First-principles data

LiFeO₆Cl (space group P312)
functional: PBEsol+U+SOC
net moment: 0.22 μB per atom

SrSiO3 (space group Pm-3m), -2.4% uniaxial strain along [110]
functional: PET-MAD-S 1.6 (machine-learned potential)
volume: 9.7 Å³ per atom
measured: unstrained SrSiO3 (C2/c): volume 14.87 Å³/atom (293 K, diffraction)

CsSbTe₂ (space group R3m)
functional: DFT-PBEsol
remark: doubtful
static permittivity: 34.0

silicon phosphide (SiP) (space group R3m), 1 GPa
functional: PBEsol on HSE06 bands+SOC
electron mobility at 300 K (mean over directions): 509.7 cm²/(V s)
electron mobility at 300 K (in the basal plane): 611.2 cm²/(V s)
electron mobility at 300 K (along c): 306.7 cm²/(V s)
hole mobility at 300 K (in the basal plane): 163.4 cm²/(V s)

CaTi₂Pt₂ (space group I4/mmm)
functional: DFT-r2SCAN
remark: without LO-TO splitting
top optical phonon: 301 cm⁻¹

Ga2AlBAs4 (space group P3m1)
functional: PET-OMat-S (machine-learned potential)
lowest optical phonon at the zone centre (negative if imaginary): 49.95 cm⁻¹
mean lattice thermal conductivity at 300 K: 13.46 W/(m K)
lattice thermal conductivity across the c axis at 300 K: 14.64 W/(m K)
lattice thermal conductivity along the c axis at 300 K: 11.10 W/(m K)
mean lattice thermal conductivity at 300 K with a single isotope of each element: 13.60 W/(m K)

CsRb3H4Se4 (space group P1)
functional: r2SCAN+D3(BJ)-ATM
calculated smallest direct gap: 3.135 eV

YRhTe (space group F-43m)
functional: SevenNet-0 (machine-learned potential)
volume: 23.4 Å³ per atom

WTiMoS₆ (space group P3m1)
functional: rVV10
density of states within about 0.2 eV of the Fermi level: 0.218 states/eV per atom
shear modulus (Hill average): 31.64 GPa
Young's modulus (Hill average): 79.72 GPa
elastic constant C11: 190.8 GPa
elastic constant C12: 58.10 GPa
elastic constant C13: 14.67 GPa

NaInSi (space group P4/nmm)
functional: PET-OMAD-S (machine-learned potential)
energy of formation: 0.05 eV per atom

MgTlAlSeTe3 (space group P1)
functional: DFT-r2SCAN
energy of formation: -0.63 eV per atom

YRhBC (space group P4/nmm)
functional: optB88-vdW
energy of formation: -0.63 eV per atom

palladium ditelluride (PdTe₂) (space group P-3m1)
functional: AM05
density of states within about 0.2 eV of the Fermi level: 0.495 states/eV per atom
mean Fermi velocity: 6.742 10⁵ m/s

Cd₆S₅Se (space group Pmm2)
functional: PBEsol+U
calculated smallest direct gap: 0.812 eV

BeSiAs2 (space group Pna21)
functional: HISS
calculated band gap: 1.83 eV

MgLaAgSi2 (space group I-4m2)
functional: DFT-PBEsol
remark: doubtful
Drude plasma energy (mean over directions): 3.557 eV
Drude plasma energy (in the basal plane): 3.286 eV

InGaO₃ (space group Cmc2₁), +1.5% strain applied along the [100] axis
functional: r2SCAN+D3(BJ)
volume: 12.3 Å³ per atom
measured: unstrained InGaO3 (P63/mmc): volume 11.42 Å³/atom (diffraction)

In5P2Bi3 (space group I-4m2)
functional: MACE-MPA-0 (machine-learned potential)
lowest optical phonon at the zone centre (negative if imaginary): 23.73 cm⁻¹

CaIrSn (space group P4/nmm), 6 GPa
functional: DFT-HSE06
calculated band gap: 0.00 eV

Li₂CdF₆ (space group Fm-3m)
functional: DFT (LDA)
remark: doubtful: a missing or small moment may come from starting with too little spin, or none
density of states within about 0.2 eV of the Fermi level: 0.670 states/eV per atom

Sn₃S₂Se (space group P4/mmm)
functional: r2SCAN-L
remark: doubtful: it includes the strain energy of another functional's geometry
energy of formation: -0.41 eV per atom

ScGe2 (space group Cmcm), +2% biaxial strain in the (001) plane
functional: LDA (VWN)
density of states within about 0.2 eV of the Fermi level: 0.447 states/eV per atom

monoclinic gallium(III) sulfide (space group Cc), (001) plane strained biaxially by -1.2%
functional: SevenNet-0 (machine-learned potential)
energy relative to the unstrained cell: 1.128 meV/atom
mean in-plane stress, positive in tension: -0.697 GPa

ZrMoRu (space group I4mm), on the lattice of ZrTaRu
functional: DFT-HSE06
calculated band gap: 0.00 eV

AgScSiSe₄ (space group I-4)
functional: DFT-HSE06
energy of formation: -0.87 eV per atom

TaSi₃C₄ (space group R3m)
functional: PET-OMAD-S (machine-learned potential)
volume: 11.3 Å³ per atom

TaNbInC (space group P-3m1)
functional: DFT-PBEsol
density of states within about 0.2 eV of the Fermi level: 0.424 states/eV per atom
shear modulus (Hill average): 108.8 GPa
Young's modulus (Hill average): 271.9 GPa
elastic constant C11: 321.4 GPa
elastic constant C12: 88.65 GPa
elastic constant C13: 127.0 GPa

ScTlSe₂ (space group P6₃/mmc)
functional: DFT-PBEsol
remark: doubtful
mean electronic relative permittivity: 10.70
mean lattice thermal conductivity at 300 K: 1.763 W/(m K)
lattice thermal conductivity across the c axis at 300 K: 2.010 W/(m K)
lattice thermal conductivity along the c axis at 300 K: 1.270 W/(m K)
mean lattice thermal conductivity at 300 K with a single isotope of each element: 1.768 W/(m K)
long-wavelength refractive index (mean over directions): 3.271

Y₆AlGaN₂ (space group Fm-3m)
functional: MS-B86bl
volume: 21.7 Å³ per atom

Ba3As2O8 (space group R-3m), on the lattice of Ba3Ta2O8
functional: r2SCAN+D3(BJ)-ATM
calculated band gap: 4.65 eV

Sc₂Te (space group I4/mmm)
functional: DFT-HSE06
lowest optical phonon at the zone centre (negative if imaginary): 90.85 cm⁻¹

BaInPdCd (space group R3m)
functional: DFT-r2SCAN
remark: without LO-TO splitting
top optical phonon: 150 cm⁻¹